First-principles data

Crystal  Space group  Case  lab value  Functional  Remark  Result
hexagonal As₄Ir₃Os₃Sr  P6̄m2  -  -  PBE  -  volume per atom 16 Å3/atom
trigonal In₂O₆Te  P321  -  -  r2SCAN+rVV10  -  enthalpy of formation -1.6 eV atom⁻¹
rhombohedral AlH₆O₁₂U₃  R3̄  -  -  r2SCAN+U  -  theoretical density 6.27 g cm⁻³; energy above the lowest-energy combination of other phases 50 meV/atom
orthorhombic Cr₆In₂S₇Se₅  Imm2  -  -  r2SCAN  -  site magnetic moment (max.) 2.81 Bohr magnetons
orthorhombic H₄I₅NSn₂  I222  -  -  r2SCAN  -  volume per atom 37 Å3/atom
CsNa2BeCl5  I4/mcm  -  -  r2SCAN+rVV10  -  enthalpy of formation -2.0 eV atom⁻¹
orthorhombic CeCuSi₂  Cmcm  -  -  r2SCAN  -  theoretical density 5.98 g cm⁻³; energy above the lowest-energy combination of other phases 8 meV/atom; atomisation energy per atom 4.92 eV atom⁻¹; electronic density of states at the Fermi level N(E_F) 0.49 per eV per atom
Ag3BO3-II  R-3c  -  Ag3BO3 (R32): volume = 13.59 Å³/atom (diffraction)  r2SCAN  -  volume per atom 14 Å3/atom
tetragonal Cu₃KO₄  P4/mmm  -  -  r2SCAN+rVV10  -  bulk elastic modulus 68 GPa
orthorhombic B₂ReW₃  Fmm2  -  -  r2SCAN  -  computed E_g 0.0 eV
orthorhombic B₂W  Pmmn  -  B2W (hexagonal): density = 12.75 g/cm³  PBE  -  theoretical density 11.84 g cm⁻³; energy above the lowest-energy combination of other phases 10 meV/atom; atomisation energy per atom 7.32 eV atom⁻¹; electronic density of states at the Fermi level N(E_F) 0.15 per eV per atom
tetragonal Au₂Mn₆Sn  I4/mmm  -  -  r2SCAN  -  net magnetization 0.0 Bohr magnetons per atom
NbBr4  C2/m  -  -  r2SCAN+D4  -  computed E_g 1.1 eV
cubic I₆PtRa  F4̄3m  -  -  HSE06  -  computed E_g^dir 0.85 eV
tetragonal AlNi₆Se₂  I4̄m2  no spin  -  PBE  -  bulk elastic modulus 130 GPa
monoclinic AuCl₅Li₄  C2/m  -  -  r2SCANh  -  computed E_g^dir 3.59 eV; computed band gap in the presence of spin-orbit coupling 3.36 eV; theoretical density 3.66 g cm⁻³; energy above the lowest-energy combination of other phases 12 meV/atom
cubic Br₆Cs₂LiY  Fm3̄m  -  -  r2SCAN  -  high-frequency dielectric constant ε_∞ (r2SCAN) 3.17
tetragonal AuClCsF₂  I4/mmm  -  -  r2SCAN  -  theoretical density 5.18 g cm⁻³; energy above the lowest-energy combination of other phases 44 meV/atom; atomisation energy per atom 3.12 eV atom⁻¹
orthorhombic I₂OPb₂  Ibam  -  -  r2SCAN+rVV10  -  theoretical density 7.17 g cm⁻³; atomisation energy per atom 3.36 eV atom⁻¹
BaBeSi  P63/mmc  compare: mixture  -  LDA against the same mixture  -  formation energy with respect to competing phases (LDA) 152 meV/atom
tetragonal Ni₂PuSi₂  I4/mmm  -  -  r2SCAN  -  volume per atom 15 Å3/atom
MnCoZnAs  I41/amd  -  -  r2SCAN  -  enthalpy of formation -0.2 eV atom⁻¹
tetragonal MnNi₂Ta  I4/mmm  -  -  PBE  -  site magnetic moment (max.) 2.22 Bohr magnetons; magnetization 0.55 T; magnitude of the spin polarisation of the Fermi-level density of states 39 %; energy change from FM to the most stable non-FM ordering 16 meV per magnetic atom
Gd2CrO6  I-42m  -  -  r2SCAN  the crystal is unstable  O₂ release energy 1.83 eV per molecule